La2CaAl [P4mm, no. 99] was studied in DFT (r2SCAN), where its average Fermi velocity equals 2.575 10⁵ m/s, its Drude plasma energy ħω_p averaged over directions equals 2.537 eV, its unscreened plasma energy in the basal plane equals 2.888 eV, its c-axis Drude plasma frequency equals 1.625 eV, its (ρλ)_avg over directions equals 26.67 10⁻¹⁶ Ω m² and its ρλ figure of merit for basal-plane transport equals 21.24 10⁻¹⁶ Ω m².

Pb4SiGe3 [P3m1, no. 156] ((10-10) biaxial strain, ε = -0.75%) was studied in DFT (r2SCAN), where its near-Fermi-level density of states (DOS, window half-width ≈ 0.2 eV) equals 0.131 states/eV per atom, its energy difference ΔE with respect to the unstrained lattice equals 0.928 meV/atom and its mean in-plane stress σ_∥ (positive = tensile) equals -0.664 GPa.

Within DFT-PBEsol, ilmenite-type zinc tin trioxide [R-3, no. 148] (uniaxial strain ε = +3.6% along [0001]) (remark: without LO-TO splitting) is found to have a top zone-centre optical mode of 594 cm⁻¹.

Ca2Rh2Mg [Immm, no. 71] was studied in r2SCAN+SOC, where its E_form equals -0.4 eV per atom.

Within DFT-PBEsol, Sc3AlSi2 [Immm, no. 71] (shear strain of +2.25% between the [100] and [010] directions) is found to have a near-Fermi-level density of states (DOS, window half-width ≈ 0.2 eV) of 0.588 states/eV per atom, an energy difference ΔE with respect to the unstrained lattice of 3.105 meV/atom and a shearing stress (τ) of 2.413 GPa.

YAgSeS [P3m1, no. 156] was studied in hybrid DFT (HSE06), where its calculated bandgap energy equals 2.7 eV.

Within hybrid DFT (HSE06), Pb4SnS5 [C2/m, no. 12] is found to have a calculated bandgap energy of 0.6 eV. Measurements on Pb0.8Sn0.2S (alloy, Pnma) find a band gap of 1.22 eV (295 K, diffuse reflectance).

Within r2SCAN+D4, rubidium monosilicide [P3m1, no. 156] (remark: doubtful) is found to have an average Fermi velocity of 3.275 10⁵ m/s.

Within DFT-PBEsol, KLi2BN2 [I4/mmm, no. 139] is found to have an E_form of -0.8 eV per atom.

Ti3PtS4Se2Te2 [P1, no. 1] was studied in rVV10, where its volumetric mass density equals 5.388 g/cm^3, its average nearest-neighbor distance ⟨d_NN⟩ equals 2.469 Å, its unit cell dimension a equals 6.191 Å, its lattice constant b equals 7.101 Å, its lattice constant c equals 7.123 Å and its Ti-site bond length averaged over the 6 nearest neighbours equals 2.574 Å.

CrB-type niobium monoboride [Cmcm, no. 63] ((001) biaxial strain, ε = +0.8%) was studied in AM05, where its volume per atom equals 11 Å³ per atom. When unstrained NbB (Cmcm) is measured, the volume is 11.39 Å³/atom (diffraction).

Within WC, PdNi2Al [P4/mmm, no. 123] (under 2.5 GPa pressure) is found to have a magnetization M of 0.2 μB/atom.